First-principles data

| Formula | Space group | System | Theory | Remark | Result | lab value |
|---|---|---|---|---|---|---|
| Ti$_2$CN(110) surface | P4/mmm, tetragonal | thickness t = 6.4 Å | r²SCAN | - | work function 3.43 eV | - |
| VCrP$_2$Se$_8$ | C2, monoclinic | - | rVV10 | - | formation energy -0.24 eV/atom | - |
| MnP-type CrP(100) surface | Pnma, orthorhombic | thickness t = 7.9 Å | PBE | doubtful | calculated band gap 0.00 eV | - |
| Mo$_2$S$_2$SeTe | P3m1, trigonal | tellurium-site iodine ($\mathrm{I_{Te}}$), substitution level 1/4 | r²SCAN+D3(BJ) | - | lattice constant a 3.287 Å; lattice constant c 12.96 Å; change in volume per atom -0.148 % | - |
| BeSnAs$_2$ | R3m, rhombohedral | - | PBE | - | formation energy -0.11 eV/atom | - |
| CdI2-type SnSe$_2$ | - | two-dimensional (2D) nanosheet, 2-layer | PBE+D3(BJ) | - | ionization potential 5.93 eV | - |
| YScInN$_3$ | I4mm, tetragonal | - | PET-OMAD-S (machine-learned potential) | - | shear modulus (Hill average) 104.7 GPa; Young's modulus (Hill average) 260.5 GPa; elastic constant C11 318.9 GPa; elastic constant C12 73.50 GPa; elastic constant C13 118.5 GPa; elastic constant C33 264.7 GPa | - |
| AgO | P4$_2$/mmc, tetragonal | - | SevenNet-l3i5 (machine-learned potential) | - | formation energy -0.09 eV/atom | AgO (P21/c): formation enthalpy -12 kJ/mol, or -0.063 eV per atom (at 298 K) |
| MgCdZn$_2$O$_4$ | Amm2, orthorhombic | - | PBE | - | lattice constant a 3.355 Å; lattice constant b 7.994 Å; lattice constant c 8.369 Å; density 4.905 g/cm³; mean distance to the nearest neighbour 2.015 Å; shortest distance between two atoms 1.994 Å | - |
| Ag | Fm-3m | (110) surface, 8.5 Å film | rSCAN | doubtful | density of states within about 0.2 eV of the Fermi level 0.308 states/eV per atom | - |
| TiWRuCu | P4mm | (110) surface, 8.8 Å film | r²SCAN | - | density of states within about 0.2 eV of the Fermi level 0.816 states/eV per atom | - |
| In$_3$P$_2$As | P$\bar{3}$m1, trigonal | neutral phosphorus vacancy defect ($\mathrm{Vac_{P}}$), calculated in a cell of 24 atoms | PBEsol | doubtful | density of states within about 0.4 eV of the Fermi level 0.361 states/eV per atom | - |
| HfZr | P$\bar{3}$m1, trigonal | - | PW91 | - | density of states within about 0.4 eV of the Fermi level 0.923 states/eV per atom | - |
| PbCl$_2$ | - | two-dimensional (2D) nanosheet | PBEsol | - | ionization potential 7.23 eV | - |
| In$_3$Ga$_3$Al$_2$N$_8$ | Pm, monoclinic | - | LDA | - | volume 12.3 Å³/atom | - |
| CaFCl(11$\bar{2}$0) surface | P6$_3$/mmc, hexagonal | thickness t = 9.8 Å | r²SCAN+rVV10 | - | calculated band gap 5.67 eV | - |